Calculated properties

Sr2AuCrO4 in P4/mmm by revPBE (remark: not the ground state) -> total magnetic moment per atom 0.5 μB per atom
Sb2Ni2Ga2O9 in Pbam by r2SCAN meta-GGA -> total magnetic moment per atom 0.2 μB per atom
HfTi2TaO8 in Pmmm by DFT (PBE) -> total magnetic moment per atom 0.1 μB per atom
Sr2FeNiO6 in P4/mmm by DFT (PBE) (remark: doubtful) -> total magnetic moment per atom 0.4 μB per atom [observed: SrFe0.5Ni0.5O3 (alloy, Pm-3m): saturation moment per atom 0.36 μB (5 K, SQUID magnetometry)]
Na2LiNi3O6 in P-1, -1.5% (010) biaxial strain by HSE06 hybrid DFT -> total magnetic moment per atom 0.2 μB per atom
α-MnTe in P6_3/mmc, -1% axial strain in the [1-100] direction by DFT (PBE) -> total magnetic moment per atom 0.0 μB per atom
WTi2ReS8 in P-6m2, +1.6% biaxial strain in the (0001) plane by DFT-LDA -> total magnetic moment per atom 0.0 μB per atom
V2InO4 in Fd-3m by DFT (PBEsol) (remark: not the ground state) -> total magnetic moment per atom 0.7 μB per atom
Ba2FeNbO6 in Amm2, +0.8% biaxial strain in the (001) plane by DFT (PBE) -> total magnetic moment per atom 0.4 μB per atom
Co2ZrWO8 in Amm2 by HSE06 hybrid DFT (remark: not the ground state) -> total magnetic moment per atom 0.7 μB per atom
EuGaBi4 in Pnma by PBE+U -> total magnetic moment per atom 1.2 μB per atom
cubic K2ReBr6, +2% (111) biaxial strain by optB86b-vdW (remark: not the ground state) -> total magnetic moment per atom 0.3 μB per atom
MnNiInSn in F-43m by PW91 -> total magnetic moment per atom 1.0 μB per atom
LaV5P3 in Cmcm by DFT (PBE) -> total magnetic moment per atom 0.0 μB per atom
Zn3FeBr8, free-standing 2D crystal by DFT-LDA -> total magnetic moment per atom 0.3 μB per atom
Gd2AuSn4 in P-4m2 by PW91 -> total magnetic moment per atom 2.0 μB per atom
Sb2TiAlO6 in Pmm2, P = 7.5 GPa by WC -> total magnetic moment per atom 0.1 μB per atom
CoNiAl in P3m1 by SCAN -> total magnetic moment per atom 0.7 μB per atom
CoGe in Pm-3m by DFT (PBEsol) -> total magnetic moment per atom 0.4 μB per atom
Fe4N in Pm-3m, magnetic ordering: ferromagnetic by WC -> total magnetic moment per atom 1.6 μB per atom [observed: Fe4N (Pm-3m): saturation moment per atom 1.78 μB (0 K, absolute saturation)]
SrCaMn2Bi4 in P4mm by DFT (PBE) (remark: not the ground state) -> total magnetic moment per atom 1.0 μB per atom
TiV3O8 in P2/m, +0.5% (001) biaxial strain by rSCAN -> total magnetic moment per atom 0.2 μB per atom
Co4Pd3Ni in Amm2 by DFT (PBEsol) -> total magnetic moment per atom 1.1 μB per atom
rutile VO2 in P4_2/mnm, +0.75% (110) biaxial strain by DFT (PBEsol) -> total magnetic moment per atom 0.3 μB per atom
ordered Hf0.25Ti0.75Se2 in Cmmm, at the lattice parameters of HfZr3Se8 by vdW-DF2 -> total magnetic moment per atom 0.1 μB per atom
CoNiZnSn in P4mm, +2.4% biaxial strain in (001), no Poisson relaxation by DFT (PBE) -> total magnetic moment per atom 0.2 μB per atom
RbMnFeF6 in C2/c by PBE+U -> total magnetic moment per atom 0.0 μB per atom
BiCrS2Br2 in Pmm2, +3.6% axial strain in the [010] direction by rev-vdW-DF2 -> total magnetic moment per atom 0.5 μB per atom
Fe3Ni2 in C2/m, +1.2% (100) biaxial strain by DFT (PBEsol) -> total magnetic moment per atom 1.8 μB per atom [observed: unstrained Fe0.6Ni0.4 (alloy, Fm-3m): saturation moment per atom 1.673 μB (5 K, SQUID magnetometry)]
VPtTe4 in P2/m, +3% (100) biaxial strain by DFT-LDA -> total magnetic moment per atom 0.3 μB per atom
Fe2AuGa in P4/mmm, at the lattice parameters of Re2AuGa by revPBE -> total magnetic moment per atom 1.3 μB per atom
Ti2CrMoAl12 in P4/mmm by DFT (PBEsol) -> total magnetic moment per atom 0.1 μB per atom